Calculated properties

- ScRu₂RhB₂ in Cmmm, #65: PBEsol (remark: without LO-TO splitting) highest phonon wavenumber at q = 0 (without LO–TO splitting) 676 cm^-1
- ilmenite-type nickel titanate, +1.5% axial strain in the [1-100] direction: HSE06 (remark: not the ground state) lowest zone-centre optic mode frequency (negative when imaginary) 188.8 cm^-1
- cubic calcium indium sulfide: r²SCAN crystallographic density Dx 3.803 g/cc, ⟨dNN⟩ 2.654 angstrom, a-axis lattice constant 11.16 angstrom, average distance between S and its 4 nearest neighbours 2.656 angstrom [measured: density 4.198 g/cm³ (spinel, X-ray density), a = 10.8 Å (spinel structure)]
- Co₂ZnSn in Fm-3m, #225, +0.8% equibiaxial strain in (110): rMGGAC (remark: doubtful: the run may have ended in a false, metastable or unconverged electronic or spin state) net magnetic moment μ 0.4 Bohr magnetons per atom
- LiAgF₂ in P6₃/mmc, #194: r2SCAN+D4 formation energy from the elements -2.2 eV atom⁻¹
- NaCl-type indium phosphide, -2.25% axial strain in the [111] direction: optB86b-vdW lowest zone-centre optic mode frequency (negative when imaginary) 163.4 cm^-1
- W₂RuIr in I4/mmm, #139: r²SCAN bulk resistivity × MFP, basal plane 5.121 10⁻¹⁶ Ω m², ρ × λ parallel to the c axis 8.845 10⁻¹⁶ Ω m²
- rhombohedral molybdenum disulfide: rVV10 average volume per atom 18 Å³ per atom [measured: volume 17.68 Å³/atom (diffraction)]
- Rb₂PdH₆ in Fm-3m, #225, +0.8% axial strain in the [110] direction: HSE06 calculated band gap 4.5 eV
- V3In in Pm-3n: optB88-vdW mean density of states in a window of roughly ±0.2 eV centred on EF 1.987 states/eV per atom
- ScInN₂ in I4₁/amd, #141: PBEsol lowest zone-centre optic mode frequency (negative when imaginary) 140.6 cm^-1, orientationally averaged electronic relative permittivity εr,∞ 9.543, directionally averaged linear coefficient of thermal expansion (CTE) at 300 K 9.520 10⁻⁶/K, linear thermal expansivity normal to the c-axis at 300 K 9.906 10⁻⁶/K, linear thermal expansion coefficient parallel to the c axis at 300 K 8.748 10⁻⁶/K, macroscopic Grüneisen parameter at 300 K 1.967
- CaAu₂GeS₂Se₂ in C2, #5: r²SCAN hole conductivity effective mass (directional harmonic mean) 0.656 m_0
- CaCuF₆ in R-3, #148, +1.6% equibiaxial strain in (0001): r2SCAN+D3(BJ)-ATM (remark: doubtful: the average over energy may be far from the value at the Fermi level itself, and can even change the other way) mean density of states in a window of roughly ±0.2 eV centred on EF 0.653 states/eV per atom
- Ba2SiGe in Amm2: LDA (remark: doubtful) ⟨vF⟩ 2.965 10⁵ m/s
- Mg₂Zn₃S₃Se₂ in Cm, #8: HSE06 average volume per atom 22 Å³ per atom
- HfAuAl in F-43m, #216: PBE0 calculated minimum direct energy gap 2.141 eV